Simulation summary

Crystal; Space group; Case; Functional; Mean atomic volume [Å3/atom]; experiment
monoclinic CaCdZnP2; P21/m, No. 11; -; DFT (r2SCAN); 20.7; -
cubic Ba2YNbO6; Fm-3m, No. 225; -; r2SCAN+rVV10; 15.0; volume 14.99 Å³/atom (diffraction)
hexagonal LiBaBi; P63/mmc, No. 194; -; r2SCAN+rVV10; 33.0; -
tetragonal In7Ga3Sn; I4mm, No. 107; -; DFT (r2SCAN); 24.2; -
tetragonal Pb2TiSnO6; I4mm, No. 107; -; DFT (r2SCAN); 13.0; -
Ca2PdSiC6; P-6m2; -; DFT (r2SCAN); 13.6; -
monoclinic KTaSiO5; Cm, No. 8; -; PBE0; 14.0; -
monoclinic CsTa3Te3; P21/m, No. 11; -; DFT (LDA); 28.8; -
hexagonal InTaS2; P-6m2, No. 187; -; DFT (r2SCAN); 20.9; -
Heusler Pd2HfAl; Fm-3m; -; DFT (r2SCAN); 16.3; -
orthorhombic Na2RuONCl5; Pmn21, No. 31; -; r2SCAN+rVV10; 21.6; -
cubic BaCd; Pm-3m, No. 221; -; DFT (r2SCAN); 38.1; -
cubic TiFeSb; F-43m, No. 216; -; DFT (r2SCAN); 18.0; -
hexagonal RaHgTeS; P63mc, No. 186; -; vdW-DF-cx; 36.0; -
orthorhombic Ba2PdO3; Immm, No. 71; -; DFT (r2SCAN); 17.5; volume 17.39 Å³/atom (diffraction)
monoclinic Hg3GeF6; P2/m, No. 10; -; rev-vdW-DF2; 18.5; -
rhombohedral LiBaCoH6; R3m, No. 160; -; DFT (r2SCAN); 11.7; -
orthorhombic TiWO2F6; Amm2, No. 38; -; r2SCAN+rVV10; 12.2; -
tetragonal NaTlBi2; P4/mmm, No. 123; -; r2SCAN+rVV10; 29.4; -
monoclinic SmO(OH); P21, No. 4; -; DFT (r2SCAN); 12.0; -
orthorhombic CaSnSiS4; Pnma, No. 62; -; r2SCAN+rVV10; 25.0; -
hexagonal AcPdAu; P63/mmc, No. 194; -; DFT (r2SCAN); 25.4; -
La3Ge2BrCl2; C2/m; no spin; r2SCAN+rVV10; 28.4; -
Zr2WC2P; P3m1; -; DFT (r2SCAN); 13.8; -
hexagonal NaAuSb; P63/mmc, No. 194; -; DFT (r2SCAN); 25.1; -
tetragonal Cs2GaBrF4; P4/mmm, No. 123; -; r2SCAN+rVV10; 20.7; -
triclinic In3TaF6; P-1, No. 2; -; DFT (r2SCAN); 19.3; -
MgGaF3; Pm-3m; -; rev-vdW-DF2; 13.0; -
Mg4Nb2O9; P-3c1; -; DFT (r2SCAN); 10.8; volume 10.79 Å³/atom (diffraction)
RaSr2Ca; P4/mmm; -; DFT (r2SCAN); 57.1; -
cubic Hf2TcPd; Fm-3m, No. 225; -; DFT (PBEsol); 17.2; -
BaCa2Au5; Cmmm; -; DFT (r2SCAN); 25.2; -